Simulation summary

Crystal; Symmetry; Theory; Result; measured
distorted infinite-layer FeCaO₂; -; r2SCAN+U+rVV10; average volume per atom 12.6 Å^3/atom; FeCaO2 (P4/mmm): volume = 12.69 Å³/atom (diffraction)
Zn₃Cs₂Te₄; No. 72; DFT-HSE06; "calculated smallest direct band-gap energy E_g,dir 2.67 eV; calculated E_g (with SOC) 2.34 eV"; -